## cubic Na2NiF6 (No. 225)
r2SCAN results
remark: doubtful
hole effective mass m_h* harmonically averaged over directions: 5.241 m0

## rhombohedral Ge2SiN4 (No. 160), ε_biax = +1.5% in the (0001) plane, all other strains zero
PBE results
remark: doubtful
energy relative to the unstrained structure: 8.154 meV/atom

## Hf2TiSiO8 (I-4m2), +2.4% uniaxial strain along [110]
optB88-vdW results
mean atomic volume: 11.5 Å³/atom

## KBSi2O6 (P212121), at 1.5 GPa
r2SCAN results
lattice parameter a: 4.662 Å
unit-cell edge length b: 9.881 Å
lattice parameter c: 10.38 Å
crystallographic density D_x: 2.807 g/cm^3
mean nearest-neighbour distance: 1.643 Å
minimum distance from K to its nearest neighbors: 2.645 Å
measured: KBSi2O6 (P212121): a = 4.704, b = 9.963, c = 10.435 Å (diffraction, on the paper's own axes)

## monoclinic Sb2O5 (No. 14), (100)-plane biaxial strain: +1.6%
PET-MAD-S 1.6 (machine-learned potential) results
energy relative to the unstrained structure: 5.905 meV/atom
mean in-plane stress σ_∥ (positive = tensile): 5.082 GPa

## tetragonal BaY2FeO5 (No. 127)
r2SCAN results
highest spin moment of any atom: 3.550 μ_B

## trigonal W2Sn2SSe7 (No. 156)
PBE+D3(BJ) results
mean atomic volume: 21.8 Å³/atom

## orthorhombic InSn (No. 67), P = 1 GPa
MACE-MPA-0 (machine-learned potential) results
remark: doubtful: it relaxed to a cell whose proportions differ from the given one's by over 8%
mean atomic volume: 26.9 Å³/atom

## trigonal ZrSn3S8 (No. 164)
rVV10 results
remark: without LO-TO splitting
maximum zone-center phonon frequency (no LO-TO splitting): 333 cm⁻¹

## rhombohedral Mg2ZrGeO6 (No. 146)
LDA results
computed E_gap: 4.19 eV

## orthorhombic Ag2CuIn (No. 25)
r2SCAN results
formation energy per atom: 0.02 eV per atom

## trigonal Ga2NAs (No. 156)
PBEsol results
mean atomic volume: 16.6 Å³/atom